Calculations on PbGeBr4 (space group C2/m) (on the lattice of PbGeCl4) with GLLB-SC (remark: doubtful) yield a CBM effective mass of 0.41 mₑ.
Calculations on Al3TaHfC4 (space group P-6m2) with PBEsol yield a density of states N(E) averaged over approximately E_F ± 0.4 eV of 0.134 states/eV per atom.
Calculations on CdCl2 (space group R-3m) with PBE+D3(BJ) yield a calculated density of 4.057 g/cc, a mean nearest-neighbour distance of 2.655 angstrom, a lattice parameter a of 3.858 angstrom, a cell length c of 17.46 angstrom and an average distance from the Cd site to its 6 nearest neighbors of 2.655 angstrom. As measured, it has a density of 4.047 g/cm³ (298 K, specific gravity) and a = 3.854, c = 17.46 Å (hexagonal).
Calculations on cubic BaTiO3 (space group Pm-3m) (-0.5% uniaxial strain along [110]) with PBEsol yield a calculated density of 6.166 g/cc, a mean nearest-neighbour distance of 2.149 angstrom, a d_min(O–first shell) of 1.985 angstrom, a longest O–neighbour distance in the first coordination sphere of 1.992 angstrom and a mean transverse strain ε_trans of 0.115 %. Experimentally, unstrained BaTiO3 (cubic, Pm-3m) has a density of 6.02 g/cm³.
Calculations on Ti3ZrSi4 (space group Pm) (+3% (100) biaxial strain) with PBEsol yield a lattice parameter a of 8.189 angstrom, a b of 3.773 angstrom, a cell length c of 8.564 angstrom, a calculated density of 4.525 g/cc, a mean nearest-neighbour distance of 2.532 angstrom and a d_min(Si–first shell) of 2.427 angstrom.
Calculations on TiSnO3 (space group Amm2) (under an applied pressure of 10 GPa) with PBEsol yield a lattice parameter a of 3.798 angstrom, a b of 5.488 angstrom, a cell length c of 5.545 angstrom, a calculated density of 6.165 g/cc, a mean nearest-neighbour distance of 1.922 angstrom and a longest Sn–neighbour distance in the first coordination sphere of 2.466 angstrom.
Calculations on CuSbS2 (space group R3m) (under an applied pressure of 4 GPa) with r²SCAN yield a relative volume change of -6.709 %.
With PBEsol, we obtain for γ-SnF2 (+3% uniaxial deformation along [001]) a volume per atom of 17.7 Å3/atom. Experiment gives unstrained SnF2 (P212121) a volume of 18.11 Å³/atom (diffraction).
With PBEsol, we obtain for gamma-GaSe (space group R3m) (-2% (0001) biaxial strain) a computed bandgap energy of 1.09 eV. As measured, unstrained GaSe (R3m) has a band gap of 2.1 eV (Photoluminescence).
Calculations on Co3RuGeSi3 (space group R3) (+1.5% (0001) biaxial strain) with PET-OMat-S (machine-learned potential) yield an E(ε) − E(0) of 5.514 meV per atom and an average of the two in-plane principal stresses (tension taken as positive) of 4.836 GPa.
With r²SCAN+D4, we obtain for Ga2BP3 (space group Imm2) (+3% (001) biaxial strain) (remark: without LO-TO splitting) a highest-frequency Γ mode without LO–TO splitting of 668 1/cm.
With PBE+D3(BJ), we obtain for TiSeTe (space group Pm) (at the lattice parameters of MoSeTe) a mean nearest-neighbour distance of 2.581 angstrom and an average distance from the Ti site to its 8 nearest neighbors of 2.814 angstrom.